barium scandium hafnium oxide (BaSc2HfO6) (P4/mmm) / DFT-PBEsol / mean atomic volume 12.7 Å^3/atom
BaLuCuS2Se (Cmcm) / DFT-HSE06 / computed minimum direct band gap 2.164 eV
Y2CrTeO8 (Cmmm) / DFT-r2SCAN / highest spin moment of any atom 2.159 Bohr magnetons
MnH12TeO9 (R3), P = 3 GPa / r2SCAN+SOC / highest spin moment of any atom 4.595 Bohr magnetons / largest absolute orbital contribution to an atom's magnetic moment 0.001 Bohr magnetons
HfSiGe2 (Amm2) / DFT-HSE06 (remark: doubtful: it includes the strain energy of another functional's geometry) / heat of formation 0.33 eV per atom
SbAlI6 (C2/m) / vdW-DF-C09 / mean atomic volume 40.2 Å^3/atom [observed: volume = 43.04 Å³/atom (diffraction)]
MgZn3Se3Te (Amm2) / r2SCAN-L / mean atomic volume 25.1 Å^3/atom
Mg2Cd3Se4Te (Imm2) / DFT-HSE06 / computed band-gap energy 1.79 eV
SbNO (I2_12_12_1), uniaxial strain ε = -4.5% along [001] / r2SCANh / computed band-gap energy 2.37 eV
lithium aluminum oxide (LiAlO2) (R3m) / DFT-PBEsol / mean atomic volume 10.1 Å^3/atom [observed: LiAlO2 (P41212): volume = 10.52 Å³/atom (diffraction)]
Mg2PbSe2Te (Cmc2_1), same cell size and shape as Mg2CdSe2Te / DFT (LDA) / computed band-gap energy 1.54 eV
TiZrCN (P4/mmm) / PET-OMAD-S (machine-learned potential) / G_Hill 159.6 GPa / Hill Young's modulus EH 390.3 GPa / elastic stiffness coefficient c11 462.4 GPa / elastic stiffness coefficient c12 179.2 GPa / elastic stiffness coefficient c13 88.59 GPa / elastic stiffness coefficient c33 477.2 GPa [observed: TiZrCN (alloy, Fm-3m): Young's modulus = 430 GPa (sound velocity)]
tungsten niobium oxide (WNbO4) (I4_1md) / DFT-HSE06 / density of states within about 0.4 eV of the Fermi energy 0.259 states/eV per atom
Rb6H4ClF (C2/m), same cell size and shape as K6H4ClF / DFT-r2SCAN / CBM effective mass 0.59 m_0
Sr3Sc2O5Te (P4/mmm) / DFT-r2SCAN / CBM effective mass 0.48 m_0
tungsten molybdenum oxide (W3MoO12) (I4mm) / MS2 (remark: doubtful) / directionally averaged hole effective mass (harmonic mean) 1.608 m_0
rubidium sodium barium phosphide (RbNaBa2P2) (P-4m2) / DFT-PBEsol / Debye characteristic temperature from elastic data 175.2 K
C12H14N4O6Hg (P-1) / DFT-r2SCAN / CBM effective mass 1.66 m_0
NaCdInCl6 (P312) / DFT-PBEsol / lowest optical phonon frequency at Γ (imaginary shown as negative) 48.55 cm-1 / average high-frequency dielectric constant 3.181 / directionally averaged long-wavelength refractive index 1.784 / double refraction (ne − no) -0.094
K2SeCl2Br4 (I4/m) / WC / computed minimum direct band gap 2.192 eV
Pb3Zn2STe4 (R3m), P = 6 GPa / DFT-r2SCAN / unit-cell parameter a 4.147 Å / c lattice constant 51.97 Å / calculated density 8.332 g/cc / average nearest-neighbour interatomic distance 2.881 Å / distance from zinc to the closest atom in its first coordination shell 2.723 Å / longest Zn–neighbour distance in the first coordination sphere 2.846 Å
Si3C2Sn (P3m1), biaxially strained by +1.5% in the (0001) plane / r2SCAN+D3(BJ)-ATM+SOC / mean atomic volume 15.5 Å^3/atom
magnesium silver aluminum selenide (MgAgAlSe3) (Cm), Cm ordering, 71% unlike pairs / rev-vdW-DF2 / computed band-gap energy 0.78 eV
Sn6H16O4P2 (P-1), +0.75% biaxial strain in the (100) plane / HSE06+D3 / longest Sn–neighbour distance in the first coordination sphere 1.713 Å / perpendicular strain ε⊥ along the (100) normal -1.057 %
Pd5SnPb intermetallic (P4/mmm), same cell size and shape as Pd5SnGe / vdW-DF / computed band-gap energy 0.00 eV
SnSe3 (P4/nmm) / DFT (LDA) (remark: doubtful) / density of states within about 0.2 eV of the Fermi energy 0.378 states/eV per atom
strontium copper oxide (SrCu2O3) (Pmmn), uniaxial strain ε = -2% along [001] / DFT-PBEsol / mean atomic volume 12.9 Å^3/atom
BaHgAsF (P4/nmm), P = 1.5 GPa / WC / mean atomic volume 21.3 Å^3/atom
TaAlRu (Pmma) / DFT-r2SCAN / mean atomic volume 15.5 Å^3/atom
Y2SiCrO8 (I-4) / DFT-PBEsol / heat of formation -2.90 eV per atom
thortveitite-type In2Si2O7, P = 3 GPa / DFT (LDA) / CBM effective mass 0.37 m_0
AuCuCoSn intermetallic (Ama2) / PET-OMat-S (machine-learned potential) / bulk elastic modulus 106 GPa